Calculations on the (11-20) surface of wurtzite InN [P63mc] (10.6 Å film) with DFT (r2SCAN) yield an ionization energy of 5.5 eV.
With GLLB-SC, we obtain for a two-dimensional (2D) nanosheet of delta-GaSe (thickness 1 layer) a theoretical band gap of 3.3 eV. As measured, GaSe (P63mc) has a band gap of 2.3 eV (film, 3 layers, 77 K, scanning tunnelling spectroscopy).
Calculations on Eu2Pt2Al5Ga [#38] with DFT (PBEsol) yield a magnetic moment of 1.4 μB per atom.
Calculations on CuBiOTe [P4/nmm] with DFT (PBEsol) (remark: doubtful) yield a density of states within about 0.2 eV of the Fermi level of 0.085 states/eV per atom.
Calculations on CuGaSe2 [#123] with SevenNet-0 (machine-learned potential) yield a volume of 19 Å³ per atom. Experimentally, CuGaSe2 (I-42d) has a volume of 21.76 Å³/atom (293 K, diffraction).
With MACE-MPA-0 (machine-learned potential), we obtain for Ge_Si (6-fold site) in gamma-Si3N4 [#227] (substituted fraction x = 1/12) a substitution energy of 2.8 eV.
With DFT (PBEsol), we obtain for InGaO3 [#155] a static dielectric constant of 15.
Calculations on K3NaTe2O6 [P-3] with DFT-LDA (remark: doubtful: it includes the strain energy of another functional's geometry) yield an energy of mixing from K2TeO3 and Na2TeO3 in the P-3 structure of 3.697 meV/atom.
With DFT (PBE), we obtain for orthorhombic MgSiN2 a volume of 11 Å³ per atom.
With PET-OMAD-S (machine-learned potential), we obtain for a neutral B interstitial in WAl12 [Im-3] (26-atom cell, Al-rich) a formation energy of 0.8 eV.
With DFT (PBEsol), we obtain for Va_S^0 in Sn2SSe [#166] (28-atom supercell, referenced to the pure elements) (remark: doubtful) a formation energy of 1.9 eV.
Calculations on Sc2AlBiO6 [#146] with PBEsol0 (remark: doubtful: it includes the strain energy of another functional's geometry) yield an energy of mixing from Sc3BiO6 and Al3BiO6 in the R3 structure of -12.19 meV/atom.
With DFT (PBEsol), we obtain for the (11-20) facet of Al2Cu [#164] (7.1 Å thick film) a surface energy of 1.3 J/m².
Calculations on the (11-20) facet of hexagonal Y2O2S (3.8 Å thick film) with DFT-LDA yield an ionization energy of 5.2 eV.
Calculations on Ag_Si (site 1 of 2) in coesite (SiO2) [#15] (substituted fraction x = 1/8) with DFT (PBEsol) yield a net spin moment of the cell of 1 μB and a largest spin moment on one atom of 0.287 μB.
Calculations on InAlO3 [R-3c] with DFT (PBEsol) yield an electron effective mass of 0.26 electron masses.